Simulation summary

When TlGeI3 in R3m (-0.8% uniaxial strain along [0001]) is calculated with DFT-r2SCAN, the unit-cell parameter a is 8.253 Å, the lattice parameter c is 11.04 Å, the theoretical density is 5.032 g/cm3, the avg. NN distance r<sub>NN</sub> is 2.893 Å, the minimum distance from Ge to its nearest neighbors is 2.753 Å and the d<sub>max</sub> from Ge to its first coordination shell is 3.306 Å.
When InS in I4/mcm, No. 140 is calculated with DFT (LDA), the unit-cell parameter a is 7.572 Å, the lattice parameter c is 6.479 Å, the theoretical density is 5.252 g/cm3, the avg. NN distance r<sub>NN</sub> is 2.664 Å, the minimum distance from S to its nearest neighbors is 2.475 Å and the d<sub>max</sub> from S to its first coordination shell is 2.475 Å. When InS (Pnnm) is measured, the density is 5.18 g/cm³.
We ran DFT-PBEsol on Al<sub>3</sub>AsSb<sub>2</sub> in P3m1, No. 156 and found that its unit-cell parameter a is 4.229 Å, its lattice parameter c is 20.91 Å, its theoretical density is 4.096 g/cm3 and its avg. NN distance r<sub>NN</sub> is 2.568 Å.
When Co<sub>3</sub>GaGd<sub>3</sub> in Cmcm, No. 63 is calculated with PBE+U, the unit-cell parameter a is 4.162 Å, the lattice parameter b is 10.09 Å and the lattice parameter c is 13.02 Å. Experimentally, it has a = 4.119, b = 10.08, c = 13.14 Å (on the paper's own axes).
When Mg2Co3Ni3C2 in Pmmm is calculated with DFT-r2SCAN, the unit-cell parameter a is 3.709 Å, the lattice parameter b is 3.803 Å, the lattice parameter c is 7.521 Å, the theoretical density is 6.659 g/cm3 and the avg. NN distance r<sub>NN</sub> is 2.024 Å.
We ran DFT-PBE on O<sub>5</sub>SnW in Pm, No. 6 (at 16 GPa) and found that its unit-cell parameter a is 3.658 Å, its lattice parameter b is 3.712 Å, its lattice parameter c is 6.339 Å, its theoretical density is 7.382 g/cm3, its avg. NN distance r<sub>NN</sub> is 1.892 Å and its minimum distance from O to its nearest neighbors is 1.795 Å.
We ran r2SCAN+rVV10 on CoPSe<sub>3</sub> in R-3, No. 148 (at 8 GPa) and found that its unit-cell parameter a is 6.072 Å, its lattice parameter c is 16.35 Å, its theoretical density is 6.239 g/cm3, its avg. NN distance r<sub>NN</sub> is 2.295 Å, its minimum distance from P to its nearest neighbors is 2.201 Å and its d<sub>max</sub> from P to its first coordination shell is 2.308 Å.
We ran DFT-PBEsol on CuGaO<sub>2</sub> in R3m, No. 160 and found that its unit-cell parameter a is 3.247 Å, its lattice parameter c is 15.55 Å, its theoretical density is 5.799 g/cm3 and its avg. NN distance r<sub>NN</sub> is 1.900 Å. Experimentally, CuGaO2 (R-3m) has a density of 6.034 g/cm³ (X-ray).
We ran DFT-PBEsol on La<sub>8</sub>N<sub>4</sub>S<sub>3</sub>Se<sub>3</sub> in Pm, No. 6 (-2.25% biaxial strain in the (001) plane) and found that its unit-cell parameter a is 6.893 Å, its lattice parameter b is 3.954 Å, its lattice parameter c is 15.68 Å, its theoretical density is 5.833 g/cm3, its avg. NN distance r<sub>NN</sub> is 2.545 Å and its minimum distance from N to its nearest neighbors is 2.313 Å.
We ran DFT-PBE on Mn<sub>3</sub>Sn<sub>2</sub>Ti<sub>3</sub> in P-6m2, No. 187 (remark: doubtful) and found that its unit-cell parameter a is 5.820 Å, its lattice parameter c is 4.496 Å, its theoretical density is 6.872 g/cm3, its avg. NN distance r<sub>NN</sub> is 2.779 Å, its minimum distance from Ti to its nearest neighbors is 2.749 Å and its d<sub>max</sub> from Ti to its first coordination shell is 3.071 Å.
When EuGeN<sub>2</sub> in P3m1, No. 156 (+1% biaxial strain in the (0001) plane) is calculated with DFT-PBEsol, the unit-cell parameter a is 3.508 Å, the lattice parameter c is 5.820 Å, the theoretical density is 6.764 g/cm3, the avg. NN distance r<sub>NN</sub> is 1.993 Å, the minimum distance from Eu to its nearest neighbors is 2.257 Å and the d<sub>max</sub> from Eu to its first coordination shell is 2.479 Å.
When Au4FeEr in Pmma, orthorhombic is calculated with DFT-PBE, the unit-cell parameter a is 8.116 Å, the lattice parameter b is 3.914 Å and the lattice parameter c is 7.190 Å.
When Sc5PtSb3 in P63/mcm (-1.5% biaxial strain in the (0001) plane) is calculated with DFT-PBE, the unit-cell parameter a is 8.591 Å, the lattice parameter c is 6.131 Å, the theoretical density is 6.655 g/cm3, the avg. NN distance r<sub>NN</sub> is 2.871 Å, the minimum distance from Sc to its nearest neighbors is 2.703 Å and the d<sub>max</sub> from Sc to its first coordination shell is 3.272 Å.
We ran DFT-PBE on NiPtSi<sub>4</sub>Ti<sub>2</sub> in Pm, No. 6 (-0.8% biaxial strain in the (001) plane) and found that its unit-cell parameter a is 5.374 Å, its lattice parameter b is 3.636 Å, its lattice parameter c is 6.062 Å, its theoretical density is 6.475 g/cm3, its avg. NN distance r<sub>NN</sub> is 2.408 Å and its minimum distance from Si to its nearest neighbors is 2.293 Å.
When CHfN<sub>4</sub>Ti<sub>4</sub> in R3m, No. 160 (-1.5% biaxial strain in the (0001) plane) is calculated with DFT (LDA), the unit-cell parameter a is 2.971 Å, the lattice parameter c is 37.20 Å, the theoretical density is 7.672 g/cm3, the avg. NN distance r<sub>NN</sub> is 2.106 Å, the minimum distance from C to its nearest neighbors is 2.098 Å and the d<sub>max</sub> from C to its first coordination shell is 2.101 Å.
We ran DFT-PBEsol on Ba<sub>2</sub>O<sub>6</sub>RuTi in P4/mmm, No. 123 and found that its unit-cell parameter a is 3.963 Å, its lattice parameter c is 7.989 Å, its theoretical density is 6.877 g/cm3, its avg. NN distance r<sub>NN</sub> is 2.142 Å, its minimum distance from Ti to its nearest neighbors is 1.970 Å and its d<sub>max</sub> from Ti to its first coordination shell is 1.981 Å.